Simulation summary

compound	symmetry	theory	remark	highest zone-center phonon frequency [cm⁻¹]	experiment
tetragonal GaAl2N2As	I-4m2, No. 119	PET-OMat-S (machine-learned potential)	without LO-TO splitting	577	-
rhombohedral PbSnSSe	R3m, No. 160	LDA	without LO-TO splitting	188	-
tetragonal ordered CdS0.6Te0.4	I-4m2, No. 119	PET-OMat-S (machine-learned potential)	without LO-TO splitting	252	-
trigonal PdNiAgIn2	P3m1, No. 156	SevenNet-0 (machine-learned potential)	without LO-TO splitting	189	-
monoclinic TiVSi4	P2/c, No. 13	PET-OMat-S (machine-learned potential)	without LO-TO splitting	446	-
orthorhombic W2CoNi	Pmmm, No. 47	MACE-MPA-0 (machine-learned potential)	without LO-TO splitting	216	-
orthorhombic titanium orthosilicate (TiSiO4)	Cmmm, No. 65	rigid-ion Morse (force field)	without LO-TO splitting	953	-
rhombohedral BiRuO3	R3c, No. 161	MACE-MPA-0 (machine-learned potential)	without LO-TO splitting	466	-
rhombohedral CdGePAs	R3m, No. 160	MACE-MPA-0 (machine-learned potential)	without LO-TO splitting	277	-
PbSiGe2	R3m	PET-MAD-S 1.6 (machine-learned potential)	without LO-TO splitting	369	-
orthorhombic ordered Ga0.4Al0.6P0.4As0.6	Imm2, No. 44	PET-OMAD-S+D3(BJ) (machine-learned potential)	without LO-TO splitting	428	-
orthorhombic In3PSb2	Imm2, No. 44	PBEsol	without LO-TO splitting	300	-
LiNbO3-type magnesium metasilicate	-	MACE-MPA-0 (machine-learned potential)	without LO-TO splitting	823	MgSiO3 (R-3): highest zone-centre phonon = 802 cm⁻¹ (powder, 293 K, Raman spectroscopy)
FeCoPd2	Pmmm	PET-OMat-S (machine-learned potential)	without LO-TO splitting	227	-
trigonal WMo2CrN4	P-3m1, No. 164	PET-OMat-S (machine-learned potential)	without LO-TO splitting	573	-
orthorhombic ordered Hf0.5Ti0.5Si2	Amm2, No. 38	MACE-MPA-0 (machine-learned potential)	without LO-TO splitting	408	-